Calculations on SnMnLaH in P4/nmm, no. 129 with r2SCAN+rVV10 yield a maximum local magnetic moment of 4.06 μB, a magnetization of 0.00 T, an absolute spin polarisation at the Fermi level of 0.0 % and a min(E_non-FM) − E_FM of -186 meV per magnetic atom.

With r2SCAN meta-GGA, we obtain for LuMnFeO4 in P21/m a maximum local magnetic moment of 3.87 μB, a magnetization of 0.00 T and a min(E_non-FM) − E_FM of -217 meV per magnetic atom.

Calculations on CrRh2Ge in Fm-3m, no. 225 with DFT (PBE) yield a maximum local magnetic moment of 2.86 μB, a magnetization of 0.80 T, an absolute spin polarisation at the Fermi level of 65 % and a min(E_non-FM) − E_FM of 18 meV per magnetic atom.

Calculations on Mn3Sr2As2O2 in I4/mmm, no. 139 with r2SCAN+rVV10 yield a maximum local magnetic moment of 3.84 μB, a magnetization of 0.00 T, an absolute spin polarisation at the Fermi level of 0.0 % and a min(E_non-FM) − E_FM of -309 meV per magnetic atom. Experiment gives it an ordered moment of 3.5 μB (for Mn, 4 K, neutron powder diffraction).

Calculations on CrLiS in F-43m, no. 216 with r2SCAN meta-GGA yield a maximum local magnetic moment of 3.72 μB, a magnetization of 0.00 T and a min(E_non-FM) − E_FM of -271 meV per magnetic atom.

Calculations on CsCu2F6 in I41/amd with r2SCAN meta-GGA yield a maximum local magnetic moment of 0.98 μB, a magnetization of 0.00 T, an absolute spin polarisation at the Fermi level of 0.0 % and a min(E_non-FM) − E_FM of -42 meV per magnetic atom.

Calculations on Mn5O6 in C2/m with r2SCAN+U yield a maximum local magnetic moment of 4.21 μB, a magnetization of 0.46 T and a min(E_non-FM) − E_FM of -53 meV per magnetic atom.

With r2SCAN+U, we obtain for Fe2Ca3O5 in Imm2, no. 44 a maximum local magnetic moment of 3.32 μB, a magnetization of 0.00 T and a min(E_non-FM) − E_FM of -100.1 meV per magnetic atom.

With r2SCAN+rVV10, we obtain for Gd8C4Br3 in R-3m, no. 166 a maximum local magnetic moment of 7.06 μB, a magnetization of 0.00 T, an absolute spin polarisation at the Fermi level of 0.0 % and a min(E_non-FM) − E_FM of -19 meV per magnetic atom.

With r2SCAN+U, we obtain for Mn4MgO8 in Cm, no. 8 a maximum local magnetic moment of 4.09 μB, a magnetization of 1.21 T and a min(E_non-FM) − E_FM of 6 meV per magnetic atom.

With r2SCAN meta-GGA, we obtain for RuNi4Li3O8 in R-3m, no. 166 a maximum local magnetic moment of 1.68 μB, a magnetization of 0.08 T, an absolute spin polarisation at the Fermi level of 100 % and a min(E_non-FM) − E_FM of -62 meV per magnetic atom.

With r2SCAN+U, we obtain for Cr5Li6Na4F24 in I41/a, no. 88 (remark: the magnetic order is undecided) a maximum local magnetic moment of 3.10 μB and a magnetization of 0.44 T.